DFT results

crystal & space group & system & experimental value & method & theoretical direct gap Eg,dir [eV] \\
\hline
GeO₂(001) surface & P4₃2₁2 & d_slab = 9.1 Å & bulk GeO2 (rutile, P42/mnm): band gap = 4.68 eV & HSE06@PBE & 3.685 \\
LaTaO₄ & P2/c & - & - & PBE0@PBE & 6.938 \\
rock salt LiCl(110) surface & Fm3̄m & d_slab = 7.2 Å & bulk LiCl (NaCl structure, Fm-3m): band gap = 9.5 eV (approximate value) & PBEsol & 5.176 \\
zinc-blende AlP & F-43m & (110) surface, 5.8 Å film & bulk AlP (zincblende, F-43m): smallest direct gap = 3.63 eV (4 K, optical) & r²SCAN & 0.816 \\
ordered Ge₀.₂₅Si₀.₇₅(110) surface & Pmma & film thickness: 4.1 Å, termination: H & - & HSE06@PBE & 3.762 \\
cuprite (Cu₂O) & - & (111) slab, d_slab = 9.9 Å & bulk Cu2O (Pn-3m): band gap = 2.1 eV (298 K) & HSE06 & 1.856 \\
MgHfTiO₅(100) surface & C2/m & d_slab = 10.0 Å & - & r²SCAN & 2.967 \\
β-GaS & P6₃/mmc & sheet, 2-layer slab & bulk GaS (hexagonal, P63/mmc): smallest direct gap = 3.05 eV & HSE06@PBE & 3.043 \\
gamma-ZnCl₂ & - & sheet, 2-layer slab & - & PBE+D3(BJ) & 4.054 \\
InSbSeTe₂ & R3m & sheet, 2-layer slab & - & vdW-DF-C09 & 0.352 \\
LiAsSe₂(110) surface & C2/m & d_slab = 10.8 Å & bulk LiAsSe2 (Cc): band gap = 1.06 eV (powder) & HSE06@PBE & 0.950 \\
LiScS₂ & R3̄m & - & - & HSE06 & 3.660 \\